Measurements on SiO2 (phase not stated) find a band gap of 9.0 eV (indirect). At the GW (G0W0 from r²SCAN) level, pure-silica chabazite (SiO2) (R-3m) (start: r²SCAN) shows a calculated bandgap energy of 10.11 eV.

At the r²SCAN+rVV10 level, Li₃TaO₄ (lithium orthotantalate) (I4/mmm) shows a ρ of 6.28 g cm⁻³ and an energy of cohesion of 5.76 eV atom⁻¹.

According to PBE, a (10-14)-oriented SrCu₄As₂ surface (R-3m) has a surface energy σ of 0.65 J/m^2.

At the VASP (PBEsol with hybrid band edges) level, Ga-doped Si (10^19.6 cm⁻³) grown at 900 °C shows a log10 of the free hole concentration p in cm⁻³ of 19.60, an acceptor level above the valence band maximum of 0.0431 eV and a solute supersaturation Δμ of 0.0594 eV.

According to r²SCAN, KLi3SiO4 (I41/a) has an atomic volume of 10.9 Å3/atom.

At the r²SCAN+rVV10 level, a (110)-oriented CsTlF₂ surface (P2₁/m) (remark: perhaps lowered by a distortion) shows a surface energy σ of 0.29 J/m^2.

According to HSE (33% exact exchange) defect energies in mass action, AlSb doped to 10^18.9 cm⁻³ with zinc and grown at 525 °C in 10^−2.5 bar of hydrogen with the anion chemical potential a fraction 0.5 of the way from the anion-poor to the anion-rich limit has a log10 of the free hole concentration p in cm⁻³ of 18.90, a log10 of the compensating charge concentration in cm⁻³ of 13.86, a log₁₀ solid solubility (cm⁻³) of 19.44 and a solute supersaturation Δμ of -0.177 eV.

At the r²SCAN+rVV10 level, double perovskite cesium sodium scandium chloride (Fm-3m) shows an atomic volume of 28.1 Å3/atom.

At the r²SCAN+rVV10 level, YAlS3 (Pnma) shows a total magnetic moment per atom of 0.00 μB per atom.

At the r²SCAN level, KBa₂Br₅ (P2₁/c) shows a formation energy from the elements of -2.40 eV atom⁻¹.

Experiment gives Pd3Pb (Pm-3m) a density of 13.32 g/cm³ (zvyagintsevite). According to r²SCAN, Pd₃Pb (Pm-3m) has a ρ of 12.92 g cm⁻³, an energy above the convex hull of competing phases of -63 meV per atom, an energy of cohesion of 4.08 eV atom⁻¹ and a Fermi-level density of states of 0.17 per eV per atom.

According to r²SCAN, PtSnSb (P2/m) has a total magnetic moment per atom of 0.00 μB per atom.

In the lab, CdSb2O6 (P-31m) shows a band gap of 3.48 eV (powder, diffuse reflectance). At the HSE06 level, CdSb₂O₆ (P-31m) shows a calculated bandgap energy of 3.25 eV.

At the r²SCAN level, TiFeOsSi (F-43m) shows an atomic volume of 12.5 Å3/atom.

According to VASP (PBEsol), calcium-doped CuAlO₂ with a dopant concentration of 10^18.5 cm⁻³, grown at 1100 °C with anion and copper shares of 1 and 1 respectively (remark: in holes, at the solubility limit) has a log₁₀(doping limit/cm⁻³) of 20.82.

At the PBE level, a (0001)-oriented CeZrReOs₃ surface (P-3m1) (another termination) shows a surface energy σ of 1.96 J/m^2.

At the DFT code (PBEsol) level, Si: the Si(001) surface with 3 O and 1 H added, structure c69aaf shows an E − E_initial of -0.05 eV.

At the r²SCAN level, NpBi2 (P21/m) shows a largest atomic magnetic moment of 3.97 μB, a saturation magnetization of 0.00 T, an absolute value of the spin polarization at EF of 0.0 % and a FM stabilisation energy against the most favourable competing order of -5 meV per magnetic atom.

According to RPBE, the (111) surface of L12 ZrIr3 (Pm-3m) has a N adsorption energy (RPBE) of -0.85 eV, an O adsorption energy (RPBE) of -0.30 eV and a DFT-RPBE ΔΔE_ads(N − O) of -0.55 eV.

As measured, NaScO2 (R-3m) has a volume of 11.77 Å³/atom (diffraction). According to r²SCAN, NaScO₂ (Fd-3m) has an atomic volume of 11.5 Å3/atom.

As measured, LaIrSi (P213) has a volume of 21.47 Å³/atom (diffraction). At the r²SCAN level, LaIrSi (P213) shows an atomic volume of 21.9 Å3/atom.

At the PBE level, Ca₃NiCu₂ (Cmcm) shows an atomic volume of 23.4 Å3/atom.

Experiment gives Cs2ZrO3 (orthorhombic, Cmcm) a density of 5.2 g/cm³ (theoretical (X-ray) density). According to r²SCAN, Cs₂ZrO₃ (cesium zirconate) (Cmc2₁) has a ρ of 4.29 g cm⁻³, an energy above the convex hull of competing phases of 77 meV per atom and an energy of cohesion of 5.19 eV atom⁻¹.

According to r²SCAN, NaNi₃O₆ (C2/m) (remark: the magnetic order is undecided) has a largest atomic magnetic moment of 0.81 μB, a saturation magnetization of 0.00 T and a FM stabilisation energy against the most favourable competing order of -1 meV per magnetic atom.